First-principles data

Within GW (G0W0 from PBE), Sn2S3Se in P3m1 (at 1.5 GPa) is found to have a calculated VBM–CBM gap of 1.13 eV.

Within r2SCAN+rVV10, Bi4Pb7Se13 in C2/m (-1% uniaxial strain parallel to [100]) is found to have a calculated VBM–CBM gap of 0.69 eV. When unstrained Bi4Pb7Se13 (C2/m) is measured, the band gap is 0.23 eV (diffuse reflectance).